Calculated properties

We ran r2SCAN on ordered Na₀.₅Li₀.₅YS₂ (P1, no. 1) (atomic ordering with P1 symmetry) (remark: doubtful) and found that its directional harmonic mean hole mass ⟨1/mh*⟩⁻¹ is 1.481 m_0.
When MnCo (P-6m2, no. 187) is calculated with PBEsol, the formation energy from the elements is -0.03 eV/atom.
We ran SevenNet-0+D3(BJ) (machine-learned potential) on In₄GaAl₂P₇ (R3m, no. 160) (+3% strain applied along the [11-20] axis) and found that its strain energy per atom is 4.835 meV per atom and its stress along the uniaxial loading direction (positive for tension) is 2.254 GPa.
When Ba₂SnTiO₆ (Fm-3m, no. 225) is calculated with PBEsol, the static dielectric constant is 31.0.
When SrTiO3 (Pm-3m) is measured, the smallest direct gap is 3.85 eV (spectroscopic ellipsometry at room temperature). When SrTiO3 (P4mm) is calculated with GW (G0W0 from PBE), the computed Eg (direct) is 3.806 eV.
When ordered Ba₀.₅Sr₀.₅ZrO₃ (Amm2, no. 38) (-0.5% equibiaxial strain in (001)) is calculated with LDA, the a-axis length is 8.200 Å, the unit cell dimension b is 5.801 Å, the cell length c is 5.877 Å, the ρ is 5.981 g/cm3, the ⟨dNN⟩ is 2.179 Å and the d_min(Zr–first shell) is 2.031 Å.
We ran r2SCAN on TaSi₅C₆ (P3m1, no. 156) (-2.4% equibiaxial strain in (11-20)) and found that its strain component in the direction normal to (11-20) is 1.079 %.
We ran PBE+U on Zn6MnO8 (Fm-3m) and found that its volume is 10.2 Å3/atom.
When a 2D sheet of In₃Se₂S (+1.5% in-plane biaxial strain) is calculated with r2SCAN, the strain energy per atom is 3.508 meV per atom and the avg. in-plane σ2D (tension > 0) is 1.099 N/m.
We ran LDA on a 2D sheet of tungsten dioxide and found that its directional harmonic mean hole mass ⟨1/mh*⟩⁻¹ is 0.753 m_0 and its mean 2D Young's modulus is 250.0 N/m.
When Co3PtSi4 (R3) (+2.4% shear strain between [0001] and [1-100]) is calculated with MACE-MPA-0 (machine-learned potential), the strain energy per atom is 1.573 meV per atom and the shear stress τ is 1.802 GPa.
We ran PBE+rVV10L on ordered Hf₀.₅Ti₀.₅VO₄ (Imm2, no. 44) (+1.6% equibiaxial strain in (001)) and found that its net magnetization is 0.17 μB per atom.